Crystal, Space group, Case, Theory, Remark, Result, expt.
orthorhombic CoFe₃, "Cmmm, No. 65", "(010) facet, t_film = 5.9 Å", MACE-MPA-0 (machine-learned potential), -, specific surface energy 2.42 J/m², -
tetragonal AgIO₄, "I4̄2m, No. 121", -, r2SCAN, -, calculated direct band gap 1.230 eV, -
orthorhombic ordered Zr₀.₂₅Ti₀.₇₅O₂, "Cmmm, No. 65", "neutral titanium vacancy (V_Ti) (site 2 of 2), 24-site supercell, all Δμ = 0 relative to the elemental phases", r2SCAN, -, E_f 16.29 eV, -
pyrite-type palladium diselenide, -, "(100) facet, t_film = 9.3 Å", PBEsol, -, specific surface energy 0.35 J/m², -
beta-manganese dioxide, "P4₂/mnm, No. 136", "(001) facet, t_film = 5.8 Å", PBE, not the ground state, electronic DOS in a window of about ±0.2 eV centered on the Fermi energy 0.345 states/eV per atom; electron spin polarization in an energy window around EF 96.26 %; largest single-site spin moment (m_max) 2.452 μ_B, -
tetragonal BaFe₂P₂, "I4/mmm, No. 139", -, SevenNet-l3i5 (machine-learned potential), -, atomic volume 18.1 Å^3/atom, volume = 18.35 Å³/atom (diffraction)
TiTaCN, R3m, "Nb substituting for Ta, 1 in 7", rev-vdW-DF2, -, electronic DOS in a window of about ±0.4 eV centered on the Fermi energy 0.330 states/eV per atom, -
trigonal ordered Ga₀.₇₅Al₀.₂₅N, "P3m1, No. 156", "(112̄0) facet, t_film = 8.0 Å", GLLB-SC, -, calculated bandgap energy 3.67 eV, "Ga0.75Al0.25N (alloy): optical gap = 4.2 eV (film, nanostructure, 10 K, approximate absorption edge, waveguide layer in GaN quantum dot heterostructure, photoluminescence excitation)"
trigonal ordered In₀.₅Ga₀.₅As, "P3m1, No. 156", "(112̄0) facet, t_film = 6.3 Å", PBE, -, electron affinity χ 4.33 eV, -
orthorhombic ordered WGe₀.₅Si₁.₅, "Amm2, No. 38", "(010) facet, t_film = 6.9 Å", PBEsol, -, specific surface energy 2.35 J/m², -
Sc₂SeTe₂, -, freestanding sheet, HSE06, -, calculated bandgap energy 1.30 eV, -
monoclinic ordered Sc₀.₅In₀.₅N, "C2/m, No. 12", -, r2SCAN, -, unit-cell edge length a 16.82 angstrom; lattice parameter b 3.248 angstrom; length of lattice vector c 5.619 angstrom; density 6.439 g/cc; mean nearest-neighbor separation 2.275 angstrom; lattice parameter β (conventional cell) 108.9 deg, -
tetragonal ordered NaAlSi₀.₅Ge₀.₅, "P4mm, No. 99", "neutral sodium on the germanium site (Na_Ge), 24-site supercell, all Δμ = 0 relative to the elemental phases", BLYP, doubtful: it includes the strain energy of another functional's geometry, E_f 2.08 eV, -
cubic lithium fluoride, "Fm3̄m, No. 225", "(001) facet, t_film = 10.0 Å", PBEsol, -, ionization potential (IP) 7.67 eV, "LiF (Fm-3m): ionisation energy = 12 eV (approximate value, top of F 2p valence band)"
monoclinic IrPtSi₂, "P2₁/m, No. 11", -, PBE, -, formation enthalpy -0.69 eV/atom, -
monoclinic ordered Hf₀.₇₅Ti₀.₂₅S₂, "P2/m, No. 10", "freestanding sheet, 1L", LDA, -, electron affinity χ 5.73 eV, -